DFT results

## AlRuTi2 (space group P3m1)
DFT-PBE results
electronic DOS in a window of about ±0.2 eV centered on the Fermi energy: 0.826 states/eV per atom
mean carrier speed at the Fermi energy: 2.694 10⁵ m/s

## Li2SiN2 (space group I4/mmm)
DFT-PBEsol results
single-crystal elastic constant C44: -4.74 GPa

## InNa (space group Fd-3m), biaxial ε_∥ = +2.4%, (001) plane
MACE-MPA-0 (machine-learned potential) results
volume: 26.3 Å³ per atom
measured: unstrained InNa (Fd-3m): volume = 24.63 Å³/atom (diffraction)

## TaHfCN (space group P3m1), in the HfZrCN lattice
DFT-PBEsol results
product of resistivity and electron mean free path in the ab plane: 34.19 10⁻¹⁶ Ω m²
ρ_0 × λ (∥ c): 12.68 10⁻¹⁶ Ω m²